DFT results

In2Si2S5O (Cm) was studied in DFT-HSE06, where its computed direct band gap equals 2.184 eV. tetragonal Mo1 O5 Sr2 (I4mm) was studied in DD-r²SCANH, where its computed direct band gap equals 6.298 eV. Within DFT-PBEsol, monoclinic Cu1 K1 P1 Rb1 (P2₁/m) is found to have a computed direct band gap of 1.066 eV. orthorhombic C₄H₃F₂N (Pbca) (P = 3 GPa) was studied in rVV10, where its computed direct band gap equals 2.945 eV. rhombohedral La1 Mg2 O6 Ta1 (R3̄) was studied in rMS-RPBEl, where its computed direct band gap equals 4.570 eV. trigonal Hg1 Se1 (P3₂21) was studied in TASK, where its computed direct band gap equals 2.082 eV. Experiment gives Hg1 Se1 (F-43m) a band gap of 0.0 eV (zero-gap material). Within N12, rhombohedral Ca1 S3 Sb1 (R3̄) is found to have a computed direct band gap of 1.752 eV. Within DFT (LDA), a free-standing 2D crystal of Ga4 S2 Se1 Te1 (+0.75% uniaxial strain along the shortest lattice vector) is found to have a computed direct band gap of 1.547 eV. tetragonal Br1 Ga1 O3 Sr2 (P4/nmm) (P = 9 GPa) was studied in r²SCAN+rVV10, where its computed direct band gap equals 3.940 eV. Within HISS, tetragonal F2 Ge1 (P4/nmm) is found to have a computed direct band gap of 5.545 eV. Within HSE06@PBE, orthorhombic Ge1 O8 Sn3 (Pmmm) ((010)-plane biaxial strain: +0.5%) is found to have a computed direct band gap of 2.513 eV. Mg5SSeTe3 (R3m) (-2.4% uniaxial strain along [1-100]) was studied in DFT-HSE06, where its computed direct band gap equals 2.385 eV, its E(ε) − E(0) equals 2.334 meV/atom and its axial stress under uniaxial loading (tensile positive) equals -1.011 GPa. Within SCAN0, trigonal Ag2 Bi4 Mg2 Sr3 (P3̄m1) ((0001) in-plane biaxial strain of +2.4%, no out-of-plane cell relaxation) is found to have a computed direct band gap of 0.597 eV. Within DFT-HSE06, wurtzite InN (P63mc) (+1.5% shear strain between [11-20] and [1-100]) is found to have a computed direct band gap of 0.699 eV, an E(ε) − E(0) of 0.671 meV/atom and a shearing stress (τ) of 0.927 GPa. Measurements on unstrained InN (P63mc) find a band gap of 0.7 eV (300 K, direct). Within WC, cubic Au1 Cs2 F6 Rh1 (Fm3̄m) (lattice fixed to that of Cs₂AgRhF₆) is found to have a computed direct band gap of 0.670 eV. tetragonal Br5 Cs2 Rh1 (P4/mmm) was studied in DFT-HSE06 (remark: doubtful), where its computed direct band gap equals 0.803 eV. hexagonal Fe1 Ga1 La3 S7 (P6₃) (NM calculation) was studied in DFT-HSE06, where its computed direct band gap equals 3.201 eV. Within MS2, tetragonal H5 K2 Sc1 (P4/mmm) is found to have a computed direct band gap of 2.850 eV. Within AM05, trigonal Ba1 Pb2 Te3 (P3̄m1) ((0001)-plane biaxial strain: +1%) is found to have a computed direct band gap of 1.219 eV. Within DFT-HSE06, trigonal H1 K1 Na1 P1 (P3m1) (+1.5% [112̄0] uniaxial strain) is found to have a computed direct band gap of 2.117 eV, a hole effective mass mh* harmonically averaged over directions of 0.978 m_0, an E(ε) − E(0) of 0.550 meV/atom and an axial stress under uniaxial loading (tensile positive) of 0.573 GPa. tetradymite (Bi₂STe₂) was studied in DFT-HSE06, where its computed direct band gap equals 0.753 eV. Measurements on it find a band gap of 0.22 eV (polycrystal, from the Seebeck coefficient against temperature). monoclinic Cd2 Ge2 P1 Sb3 (C2) was studied in HISS+SOC, where its computed direct band gap equals 0.512 eV. Within optB88-vdW, orthorhombic Ba1 Mo2 O11 Se2 (Cmc2₁) ((010)-plane biaxial strain: +1.5%) is found to have a computed direct band gap of 2.256 eV. Within revM11, triclinic C₁₀H₆F₆N₂O₂ (P1̄) (P = 6 GPa) is found to have a computed direct band gap of 9.216 eV. Within rev-vdW-DF2, orthorhombic P1 Se1 Sn1 (Pnna) ((001)-plane biaxial strain: -2%) is found to have a computed direct band gap of 1.275 eV. Within DD-RSH-CAM, Rb2Al2Se3S (P1) is found to have a computed direct band gap of 4.784 eV. Within HSE06+D3, trigonal Se (P3121) (+1.5% shear strain between [0001] and [1-100]) is found to have a computed direct band gap of 2.390 eV, an E(ε) − E(0) of 0.252 meV/atom and a shearing stress (τ) of 0.209 GPa. Experimentally, unstrained Se (P3221) has a smallest direct gap of 1.95 eV (at an unstated temperature). wolframite InTaO₄ (+0.75% [100]/[010] shear strain) was studied in DFT-PBEsol, where its computed direct band gap equals 3.789 eV. Within HSE06+D3, C10H10Cl2ZnN6O2 (P-1) (on the lattice of C10H10Cl2HgN6O2) is found to have a computed direct band gap of 3.883 eV. Within DFT (LDA), Mg2Zn4SeTe5 (P3m1) (on the lattice of Cd2Zn4SeTe5) is found to have a computed direct band gap of 0.713 eV. Within GLLB-SC, rhombohedral Br3 Ir1 Te6 (R3̄c) is found to have a computed direct band gap of 1.882 eV. trigonal Li1 Na1 Te2 Zn1 (P3m1) was studied in DFT-HSE06, where its computed direct band gap equals 1.775 eV and its hole effective mass mh* harmonically averaged over directions equals 0.445 m_0.